How well do first-principles methods describe C6H12N6O8Pt (P21/c)?

Volume
- experiment: 9.73 Å³/atom (296 K, diffraction)
- calculated, r2SCAN+rVV10: 8.98 Å³/atom